{"formula": "SbSe4Ta", "sg": "No. 8", "case": "2D form, 1L", "xc": "DFT (LDA)", "work function φ [eV]": 5.70}
{"formula": "wurtzite AlN", "sg": "P63mc", "case": "(11-20) surface, 9.3 Å film", "expt.": "AlN (P63mc): ionisation energy 9.5 eV (air-exposed epitaxial film, unchanged after sputter and anneal, synchrotron ARUPS)", "xc": "DFT-PBEsol", "ionization potential (IP) [eV]": 5.91}
{"formula": "BeNi", "sg": "Pm-3m", "case": "(110) surface, 7.3 Å film", "xc": "r²SCAN+rVV10", "E_surf [J/m^2]": 2.83}
{"formula": "zincblende hafnium carbide(110) surface", "case": "film thickness 14.3 Å", "xc": "DFT-HSE06", "calculated band-gap energy [eV]": 0.82}
{"formula": "cobalt (Co)", "case": "thin film exposing the (001) face, t ≈ 10 Å, outermost Co atoms replaced with Cu", "xc": "rVV10", "work function φ [eV]": 4.87}
{"formula": "AlI3O9", "sg": "P63", "xc": "SevenNet-0+D3(BJ) (machine-learned potential)", "formation enthalpy [eV per atom]": -1.05}
{"formula": "hexagonal gallium(II) sulfide", "case": "2D form, layer count 4", "xc": "GLLB-SC", "conduction-band effective mass [m_0]": 0.53}
{"formula": "ordered Ge1.5Si1.5N4", "sg": "No. 146", "xc": "DFT-PBEsol", "ε_s": 10.6}
{"formula": "hexagonal zinc telluride(10-10) surface", "sg": "No. 186", "case": "film thickness 7.4 Å", "expt.": "ZnTe (P63mc): band gap 2.3 eV (nanostructure, micro-photoluminescence of single nanowires at room temperature)", "xc": "DFT-PBEsol", "calculated band-gap energy [eV]": 1.76}
{"formula": "potassium phosphide (K3P)", "sg": "No. 194", "case": "(0001) surface plane, film thickness 10.1 Å", "xc": "PW91", "remark": "doubtful: it includes the strain energy of another functional's geometry", "E_surf [J/m^2]": 0.21}
{"formula": "Al2As3In3P2", "sg": "No. 160", "xc": "DFT-HSE06", "calculated band-gap energy [eV]": 1.44}
{"formula": "ordered Hg0.25Zn0.75S(010) surface", "sg": "No. 8", "case": "film thickness 3.9 Å", "xc": "DFT-PBEsol", "E_surf [J/m^2]": 0.32}
{"formula": "platinum digermanide (PtGe2)", "sg": "No. 58", "case": "(010) surface plane, film thickness 12.4 Å", "xc": "optB88-vdW", "E_surf [J/m^2]": 1.16}
{"formula": "orthorhombic MgSiN2", "sg": "Pna21", "case": "(010) surface, 16.2 Å film", "expt.": "MgSiN2 (Pna21): smallest direct gap 6.35 eV (film, optical transmittance)", "xc": "HSE06@PBE", "calculated lowest direct band-gap energy E_dir [eV]": 4.583}
{"formula": "CdNiCl4", "sg": "C2/m", "case": "sheet, 1 layer", "xc": "HSEsol", "calculated band-gap energy [eV]": 4.25}
{"formula": "Pb3SnTe4", "sg": "No. 221", "xc": "DFT-PBE", "atomic volume [A^3/atom]": 34.8}
{"formula": "cerium(III) oxide (Ce2O3)", "sg": "No. 164", "case": "(0001) surface plane, film thickness 11.9 Å", "xc": "DFT-PBEsol", "remark": "doubtful", "average DOS within approximately ±0.2 eV of the Fermi level [states/eV per atom]": 1.777}
{"formula": "MoS4Ti", "sg": "No. 187", "case": "bismuth-on-sulfur substitution (Bi_S) (next to 3 Ti), 1/16 substitution", "xc": "PBE+D3(BJ)", "average DOS within approximately ±0.4 eV of the Fermi level [states/eV per atom]": 0.297}
{"formula": "Al2GaSb3(11-20) surface", "sg": "No. 156", "case": "film thickness 4.3 Å", "xc": "DFT-PBEsol", "electron affinity [eV]": 3.78}
{"formula": "ordered AlAs0.75P0.25", "sg": "No. 215", "xc": "DFT-PBE", "conduction-band effective mass [m_0]": 0.38}
{"formula": "AlIn2SSe2", "case": "2D form", "xc": "DFT-PBE", "remark": "doubtful", "ionization potential (IP) [eV]": 5.95}
{"formula": "LiNbO3-type lithium tantalate", "case": "titanium-on-tantalum substitution (Ti_Ta), 1/8 substitution", "xc": "DFT-r2SCAN", "remark": "doubtful: it includes the strain energy of another functional's geometry", "ΔE_sub [eV]": 2.69}
{"formula": "Ag2AlAs2GaI2(100) surface", "sg": "No. 5", "case": "film thickness 15.3 Å", "xc": "HSE06@PBE", "calculated band-gap energy [eV]": 1.12}
{"formula": "AgAl(11-20) surface", "sg": "No. 187", "case": "film thickness 5.8 Å", "xc": "revPBE+D3(BJ)", "work function φ [eV]": 3.91}